Simulation summary

Y$_{4}$Co$_{3}$Zn (Pmm2, orthorhombic), biaxially strained by +1% in the (010) plane by DFT (r2SCAN) (remark: doubtful: it relaxed to a cell whose proportions differ from the given one's by over 8%) => volume 22 Å³/atom
PdNb$_{2}$S$_{6}$ (C2/m, monoclinic), biaxially strained by +1.2% in the (010) plane by rVV10 => volume 20 Å³/atom
La$_{5}$Ag$_{4}$Zn (P4/mmm, tetragonal) by DFT (PBEsol) => volume 26 Å³/atom
LaPtAlGe (Cmcm, orthorhombic), +1% uniaxial strain parallel to [010] by DFT (r2SCAN) => volume 21 Å³/atom
C$_{24}$H$_{20}$Si (P$\bar{4}$2$_{1}$c, tetragonal), biaxially strained by -0.5% in the (110) plane by HSE06+D3 => volume 10 Å³/atom; vs measured: unstrained C24H20Si (P-421c): volume 10.29 Å³/atom (293 K, diffraction)
Na$_{2}$CuSnCl$_{6}$ (R3, rhombohedral) by WC => volume 24 Å³/atom
ordered W$_{0.75}$Mo$_{0.25}$S$_{2}$ (Imm2, orthorhombic), external pressure of 2 GPa by GFN1-xTB (tight binding) => volume 17 Å³/atom
Hg$_{3}$BeS$_{4}$ (Amm2, orthorhombic) by DFT (PBEsol) => volume 22 Å³/atom
Y$_{3}$ScO$_{6}$ (R3, rhombohedral) by DFT (r2SCAN) => volume 14 Å³/atom
Ag$_{4}$WO$_{5}$ (I4/m, tetragonal), biaxially strained by +1% in the (001) plane by DFT (r2SCAN) => volume 14 Å³/atom
Fe2CoAlC (P4/mmm), at 6 GPa by MACE-MPA-0 (machine-learned potential) => volume 10 Å³/atom
ordered Mg$_{0.125}$Zn$_{0.875}$O (P3m1, trigonal) by MACE-MPA-0 (machine-learned potential) => volume 12 Å³/atom
KScIn$_{2}$Br$_{6}$ (R3, rhombohedral), external pressure of 3 GPa by DFT (r2SCAN) => volume 30 Å³/atom
Zr$_{3}$TaGe$_{2}$ (P$\bar{3}$m1, trigonal) by PET-OMat-S (machine-learned potential) => volume 19 Å³/atom
Sc$_{6}$WO$_{12}$ (R$\bar{3}$, rhombohedral), biaxially strained by -1.2% in the (0001) plane by DFT (r2SCAN) => volume 11 Å³/atom; vs measured: unstrained Sc6WO12 (R-3): volume 11.66 Å³/atom (diffraction)
Ba$_{2}$PtO$_{2}$F$_{2}$ (I4/mmm, tetragonal), biaxially strained by -2.4% in the (110) plane by MACE-MPA-0 (machine-learned potential) => volume 18 Å³/atom
V$_{3}$Ga$_{3}$Al$_{2}$ (Pmmm, orthorhombic) by r2SCAN+SOC => volume 14 Å³/atom
TcCl$_{6}$ (P$\bar{3}$1m, trigonal) by BEEF-vdW => volume 28 Å³/atom
FeGa$_{6}$Ge$_{2}$ (P$\bar{6}$2m, hexagonal) by MACE-MPA-0 (machine-learned potential) => volume 17 Å³/atom
MgZn$_{2}$O$_{3}$ (P$\bar{3}$m1, trigonal), biaxially strained by +0.8% in the (0001) plane by WC => volume 10 Å³/atom
Sc$_{6}$S$_{2}$Se$_{2}$Te$_{5}$ (C2/m, monoclinic), external pressure of 1 GPa by PET-OMAD-S+D3(BJ) (machine-learned potential) => volume 24 Å³/atom
Co7Ge3Si (P-6m2) by DFT (PBEsol) => volume 12 Å³/atom
V5Ru4Co (P4/mmm), -2.25% biaxial strain in the (001) plane by DFT (r2SCAN) => volume 13 Å³/atom
Ta$_{8}$CoPd$_{3}$ (P4/mmm, tetragonal) by MACE-MPA-0 (machine-learned potential) => volume 17 Å³/atom
C$_{14}$H$_{12}$O$_{8}$S$_{4}$ (P$\bar{1}$, triclinic), +1.2% uniaxial strain parallel to [100] by PET-OMat-S+D3(BJ) (machine-learned potential) => volume 11 Å³/atom; vs measured: unstrained C14H12O8S4 (P-1): volume 11.43 Å³/atom (100 K, diffraction)
FeCoAl$_{2}$ (P4/mmm, tetragonal), P4/mmm-ordered, unlike-pair fraction 33% by EAM (force field) => volume 13 Å³/atom
Y4P3Bi (Pm-3m) by hybrid DFT (HSE06) => volume 25 Å³/atom
Ca3WO6 (Fm-3m), at 3 GPa by CHGNet 0.3.0 (machine-learned potential) => volume 14 Å³/atom; vs measured: Ca3WO6 (P21/c) at ambient pressure: volume 12.91 Å³/atom (diffraction)
ordered Ba$_{0.5}$Sr$_{0.5}$TiO$_{3}$ (Fm$\bar{3}$m, cubic) by DFT (r2SCAN) => volume 12 Å³/atom
C$_{10}$H$_{6}$O$_{6}$ (C2/c, monoclinic) by r2SCAN+D4 => volume 10 Å³/atom; vs measured: volume 10.47 Å³/atom (296 K, diffraction)
wurtzite ZnO (P63mc), -2.4% biaxial strain in the (10-10) plane by Tersoff (force field) => volume 12 Å³/atom; vs measured: unstrained ZnO (P63mc): volume 11.90 Å³/atom (293 K, diffraction)
Cu$_{2}$CdSnSe$_{4}$ (Pmm2, orthorhombic) by DFT (r2SCAN) => volume 25 Å³/atom; vs measured: Cu2CdSnSe4 (I-42m): volume 24.26 Å³/atom (diffraction)